Computed values

The (001) surface of tetragonal MoSc2O6 [P4_2/mnm] (18.5 Å thick film) was studied in HSE06 hybrid DFT, where its calculated band gap equals 3.10 eV. hexagonal Al6ZrSc2 [P6/mmm] was studied in DFT (PBEsol), where its calculated band gap equals 0.00 eV. A (010) film of SrYAuSe3 (about 8 Å thick (on the ordered crystal's own axes), with S for the outermost Se) was studied in DFT (PBEsol), where its mean distance to the nearest neighbour equals 2.569 Å, its height between the outermost atoms equals 6.723 Å and its distance from a replaced site to the nearest atom of the rest of the film equals 2.527 Å. hexagonal yttrium orthoarsenate [P6_222] was studied in DFT-LDA (remark: doubtful: it includes the strain energy of another functional's geometry), where its energy of formation equals -2.44 eV per atom. Within HSE06 hybrid DFT, substitutional Al on the Zn site in monoclinic ZnPd7Sb2As2 [C2/m] (1 in every 4 substituted) is found to have a density of states within about 0.4 eV of the Fermi level of 0.324 states/eV per atom. Substitutional La on the Sr site in orthorhombic Sn4InCu3Sr2 [C222] (1 in every 6 substituted) was studied in r²SCAN+SOC, where its density of states within about 0.4 eV of the Fermi level equals 0.287 states/eV per atom. Within CHGNet 0.3.0 (machine-learned potential), monoclinic Al8Nb [C2/m] (middle dopant pair) (remark: doubtful: the cell, or its vacuum, may be too small for this result) is found to have an interaction energy of the pair (negative for attraction) of 0.343 eV. A neutral Se vacancy in Sn4SeTe3 [Cmmm] (32-atom cell) was studied in DFT (PBEsol), where its calculated gap between filled and empty levels equals 0.000 eV. Within DFT (PBEsol), triclinic CuSrO4 [P-1] (remark: without LO-TO splitting) is found to have a top optical phonon of 1182 cm⁻¹. Within r2SCAN meta-GGA, a neutral Zn vacancy defect in orthorhombic ZnLa3O [Imma] (30-atom supercell) is found to have a density of states within about 0.4 eV of the Fermi level of 0.752 states/eV per atom. monoclinic Zn5Cd5S8Se2 [Cm] was studied in r2SCAN meta-GGA, where its lattice constant a equals 28.94 Å, its lattice constant b equals 3.988 Å and its lattice constant c equals 8.034 Å. Within AM05+U, a neutral Pb interstitial in monoclinic Ti4Pb2O9F2 [C2/m] (34-atom supercell) is found to have a calculated widest gap near the Fermi level of 2.306 eV and a calculated gap between filled and empty levels of 0.000 eV. As measured, undoped Ti4Pb2O9F2 (C2/m) has an optical gap of 3.0 eV (at an unstated temperature, by diffuse reflectance spectroscopy).